MACE-MPA-0 (machine-learned potential) run on Sn3C2Si in P3m1, No. 156 finished: V/N = 19 A^3/atom
r2SCAN run on tetragonal YC2 in I4/mmm finished: V/N = 14 A^3/atom; vs lab value: volume = 13.95 Å³/atom (diffraction)